| crystal | space group | case | method | remark | result | lab value |
|---|---|---|---|---|---|---|
| Ca₄Cu₃NiV₄O₁₆(OH)₄ | P1̄, #2 | - | r2SCAN meta-GGA | the magnetic order is undecided | largest site-resolved magnetic moment 1.62 μ_B; magnetization 0.03 T; ferromagnetic stabilization energy relative to the lowest competing magnetic order -1 meV per magnetic atom | - |
| HfTaSi | P4/nmm, #129 | - | r2SCAN meta-GGA | - | bulk elastic modulus 173 GPa | - |
| Y₂ZrNb₂B₁₀ | P6mm, #183 | spin-orbit: if heavy | r2SCAN meta-GGA | - | ρph(300 K) along the best-conducting direction (r2SCAN, SOC-corrected where applicable) 9.59 micro-ohm cm; ρ_max/ρ_min over directions (r2SCAN, SOC-corrected where applicable) 2.01; Ziman resistivity ρe-ph at T = 77 K (r²SCAN plus SOC correction, if any) 0.61 micro-ohm cm; temperature coefficient of the phonon-limited resistivity at room temperature (r2SCAN, with any spin-orbit correction) 0.517 % per K; Drude relaxation time at room temperature 30.4 fs; intraband plasma energy at the r2SCAN level 3.74 eV | - |
| W5Mo | P-3m1 | (10-10) surface | r2SCAN+rVV10 | - | surface energy 4.00 J/m² | - |
| ErMgHg2 | Fm-3m | - | r2SCAN meta-GGA | - | density ρ 11.15 g cm⁻³; DOS at the Fermi level 0.297 per eV per atom | - |
| ScTi₃N₄ | Pm3̄m, #221 | - | r2SCAN meta-GGA | - | net magnetization 0.00 Bohr magnetons per atom | - |
| ordered GeSe₀.₅S₀.₅ | Pmc2₁, #26 | - | r2SCAN+D4 | - | calculated min. direct gap 1.27 eV | GeSe0.5S0.5 (alloy, Pnma): smallest direct gap = 1.38 eV (polarised absorption and photoreflectance) |
| Ca₂Mg₂Cu₃Zn₁₂ | R3̄m, #166 | spin-orbit: if heavy | r2SCAN meta-GGA | - | ρph(300 K) along the best-conducting direction (r2SCAN, SOC-corrected where applicable) 12.64 micro-ohm cm; ρ_max/ρ_min over directions (r2SCAN, SOC-corrected where applicable) 1.17; Ziman resistivity ρe-ph at T = 77 K (r²SCAN plus SOC correction, if any) 2.34 micro-ohm cm; temperature coefficient of the phonon-limited resistivity at room temperature (r2SCAN, with any spin-orbit correction) 0.358 % per K; Drude relaxation time at room temperature (r2SCAN, with any spin-orbit correction) 13.2 fs; plasma energy ħω_p calculated with r2SCAN, including any SOC shift 5.15 eV | - |
| Ba₂C₃ | I4̄3d, #220 | - | r2SCAN meta-GGA | - | energy width ΔE of the transparent range above the lowest plasmon resonance 0.52 eV; spectral bandwidth of optical hyperbolicity 0.00 eV; chroma in the L*a*b* color space 44; CIELAB lightness 32; CIELAB a* 44; CIELAB b* -2 | - |
| Mg₂In₃AlO₈ | C2/m, #12 | - | r2SCAN meta-GGA | - | density ρ 5.57 g cm⁻³; decomposition energy (negative if stable) 55 meV/atom; atomization energy per atom 5.03 eV atom⁻¹ | - |
| aluminium antimonide | Pnnm, #58 | - | r2SCAN+rVV10 | - | density ρ 4.14 g cm⁻³; atomization energy per atom 3.33 eV atom⁻¹ | AlSb (F-43m): density = 4.3 g/cm³; AlSb (zincblende, F-43m): cohesive energy = 3.3 eV per atom |
| MnCrVO₆ | P4₂nm, #102 | - | r2SCAN+U | the magnetic order is undecided | net magnetization 0.00 Bohr magnetons per atom | - |
| CsAlSb4 | Pnma | temperature: 300 | r2SCAN+rVV10 | - | κph ∥ c (300 K, BTE, r2SCAN) 0.74 W/(m K) | - |
| Ag₄CdSi₂Te₇ | C2, #5 | temperature: 600, bands: hse06, carriers: holes, doping: 19 | perturbation theory (r2SCAN) | - | ε∞ used in AMSET 10.0 | - |
| Ti₂InN MAX phase | - | - | GGA-PBEsol | - | net magnetization 0.00 Bohr magnetons per atom | - |
| ordered BeTe₀.₂₅S₀.₇₅ | I4̄2m, #121 | (102) facet | r2SCAN+rVV10 | - | valence band maximum below the vacuum level 6.29 eV | - |
| NaLuMg₆S₈ | R3̄m, #166 | - | HSE06 hybrid DFT | - | enthalpy of formation -1.67 eV atom⁻¹ | - |
| InPaO₃ | Pm3̄m, #221 | - | HSE06 hybrid DFT | - | net magnetization 0.00 Bohr magnetons per atom | - |
| LaIn3S6 | P21/m | - | HSE06 hybrid DFT | - | enthalpy of formation -1.09 eV atom⁻¹ | - |
| sodium auride | Fm3̄m, #225 | - | r2SCAN meta-GGA | - | bulk elastic modulus 21 GPa | - |
| ZnBe15O16 | R3m | - | r2SCAN meta-GGA | - | density ρ 3.33 g cm⁻³; decomposition energy (negative if stable) 46 meV/atom; atomization energy per atom 6.10 eV atom⁻¹ | - |
| Ag2MgGeTe4 | Pc | - | HSE06 hybrid DFT | - | enthalpy of formation -0.38 eV atom⁻¹ | - |
| LaCuO₂ | Pnma, #62 | - | r2SCAN meta-GGA | - | enthalpy of formation -2.50 eV atom⁻¹ | - |
| Li₉O₄ | P3̄1m, #162 | - | r2SCAN meta-GGA | - | density ρ 1.89 g cm⁻³; decomposition energy (negative if stable) 49 meV/atom; atomization energy per atom 3.75 eV atom⁻¹ | - |